We ran GW (G0W0@HSE06) on H2HgF4 [C2/m] (at 1.5 GPa) and found that its calculated band gap is 6.2 eV. When intermetallic SrLaZnIn [F-43m] is calculated with MACE-MPA-0 (machine-learned potential), the lowest optical phonon at the zone centre (negative if imaginary) is 62.66 cm⁻¹. We ran r2SCAN on CaC2-type barium dioxide (-1.5% uniaxial strain along [110]) (remark: without LO-TO splitting) and found that its highest zone-center phonon frequency is 909 cm-1. As measured, unstrained BaO2 (I4/mmm) has a highest zone-centre phonon of 843 cm⁻¹ (powder, Raman). When CaTe2 (calcium telluride) [I4/mcm] is calculated with PBEsol (remark: without LO-TO splitting), the highest zone-center phonon frequency is 181 cm-1. When NbNi2Cu [P4/mmm] is calculated with r2SCAN, the density is 8.970 g/cm³, the mean distance to the nearest neighbour is 2.544 Å, the lattice constant a is 4.164 Å, the lattice constant c is 2.924 Å and the mean distance from the Ni site to its 12 nearest neighbours is 2.674 Å. We ran rVV10 on H6O2ICl [R3m] and found that its elastic constant C44 is 8.25 GPa, its highest zone-centre vibration of the computed cell is 2899 cm⁻¹, its energy of mixing from H3OI and H3OCl in the R3m structure is 6.989 meV/atom and its Poisson's ratio (Hill average) is 0.282. We ran r2SCAN on Cu2ZnSiS3Te [Cm] and found that its mean electron effective mass is 0.23 m_e. We ran PBEsol on intermetallic Ru2AgCu3 [Amm2] (at 3 GPa) (remark: without LO-TO splitting) and found that its highest zone-center phonon frequency is 247 cm-1. We ran MVS on SnGeO4 [Cmmm] (+1.5% biaxial strain in the (001) plane) and found that its calculated smallest direct gap is 2.014 eV. When Nb2Ta2CN3 [Pm] is calculated with HSE06, the density of states within about 0.2 eV of the Fermi level is 0.374 states/eV per atom. We ran r2SCAN+D3(BJ) on SrPtO3 (strontium platinum oxide) [Cmcm] and found that its calculated band gap is 1.4 eV. When Ag2LaSi2 (silver lanthanum silicide) [P4/mmm] is calculated with PBEsol, the resistivity from phonons at 300 K (in the basal plane) is 15.96 μΩ cm, the resistivity from phonons at 300 K (along c) is 9.657 μΩ cm, the electron-phonon coupling constant λ is 0.331 and the electrons' mean free path at 300 K is 10.00 nm. We ran r2SCAN on In2AsSb [R-3m] (remark: without LO-TO splitting) and found that its highest zone-center phonon frequency is 126 cm-1. When CPb3 [P3m1] is calculated with r2SCAN (remark: without LO-TO splitting), the highest zone-center phonon frequency is 490 cm-1. When YScIn2N4 (yttrium scandium indium nitride) [P4/mmm] (+2.4% biaxial strain in the (001) plane) is calculated with PET-OMAD-S (machine-learned potential), the lowest optical phonon at the zone centre (negative if imaginary) is -159.8 cm⁻¹. When intermetallic NbW4Mo [Amm2] is calculated with HSE12s+SOC, the volume is 16 Å³/atom. When RhNiP [P-62m] is calculated with PBEsol, the volume is 12 Å³/atom. When LiCuGa2Se4 (lithium copper gallium selenide) [I-4] (+1.5% uniaxial strain along [110]) is calculated with PET-MAD-S 1.6 (machine-learned potential), the volume is 23 Å³/atom. When ZrMo2Se8 (zirconium molybdenum selenide) [C2/m] is calculated with rVV10, the density of states within about 0.4 eV of the Fermi level is 0.615 states/eV per atom. When MgCd3Te4 (magnesium cadmium telluride) [P3m1] (+2% uniaxial strain along [1-100]) is calculated with HSE06 (remark: without LO-TO splitting), the highest zone-center phonon frequency is 256 cm-1. We ran r2SCAN on BaAu2HfSe3S [P1] and found that its formation energy is -1.2 eV/atom. We ran PBEsol on intermetallic W5Mo [P4/mmm] (on the lattice of Nb5Mo) and found that its lowest optical phonon at the zone centre (negative if imaginary) is 81.15 cm⁻¹. When KNa2VSe4 (potassium sodium vanadium selenide) [I-42m] is calculated with HSE06, the formation energy is -1.1 eV/atom. We ran SCAN+rVV10 on VO2 [Fm-3m] and found that its density of states within about 0.2 eV of the Fermi level is 0.632 states/eV per atom, its mean Fermi velocity is 1.477 10⁵ m/s, its spin polarisation near the Fermi level is 100 % and its largest spin moment on one atom is 1.165 μB. When YScSb2 (yttrium scandium antimonide) [R-3m] is calculated with LDA, the density of states within about 0.2 eV of the Fermi level is 0.173 states/eV per atom and the mean Fermi velocity is 7.268 10⁵ m/s. When intermetallic CaCu [Pm-3m] is calculated with r2SCAN (remark: doubtful: two programs disagree under PBEsol), the phonon-limited resistivity at 300 K is 13 μΩ cm. We ran PBEsol on Ti2MoGa2 [C2/m] and found that its density of states within about 0.2 eV of the Fermi level is 0.596 states/eV per atom, its shear modulus (Hill average) is 60.20 GPa, its Young's modulus (Hill average) is 158.4 GPa, its Drude plasma energy (mean over directions) is 3.137 eV, its resistivity times mean free path, ρλ (mean over directions) is 16.63 10⁻¹⁶ Ω m² and its Poisson's ratio (Hill average) is 0.315. When TiSn2Te6 [P-31m] is calculated with LDA (remark: doubtful: it includes the strain energy of another functional's geometry), the formation energy is -0.2 eV/atom. When cubic perovskite CsHgCl3 is calculated with M06-SX (remark: doubtful), the calculated band gap is 1.0 eV. We ran MACE-MPA-0 (machine-learned potential) on YSc2In2N5 (yttrium scandium indium nitride) [Cm] (remark: without LO-TO splitting) and found that its highest zone-center phonon frequency is 552 cm-1. We ran r2SCAN on CuInSiTe4 [I-4] (remark: without LO-TO splitting) and found that its highest zone-center phonon frequency is 349 cm-1. We ran PET-OMAD-S (machine-learned potential) on W3MoSi8 (tungsten molybdenum silicide) [P4/mmm] and found that its bulk modulus is 211 GPa.